Crystal, Space group, System, Theory, Remark, Calculated bandgap energy [eV], observed
MnFePt2, I-4m2, -, DFT-r2SCAN, not the ground state, 0.0, -
CdI2-type hafnium(IV) selenide, -, -, vdW-DF2, -, 0.8, band gap 1.1 eV
tetragonal Ba3In2O6, No. 139, -, DFT-HSE06, -, 2.2, "band gap 2.8 eV (tetragonal, powder)"
orthorhombic Ga2Al2P3As, No. 38, -2.4% uniaxial deformation along [010], DFT-PBE, -, 1.2, -
cubic perovskite lead titanium oxide, -, Pm-3m starting model, DFT-PBE, -, 1.6, -
tetragonal Sr2HfZrO6, No. 123, under 4 GPa, DFT-PBEsol, -, 3.5, -
LiCaAgAl, F-43m, at 10 GPa, DFT-r2SCAN, -, 0.0, -
trigonal In3Ga2AlP6, No. 156, -, HSE06@PBE, -, 1.4, -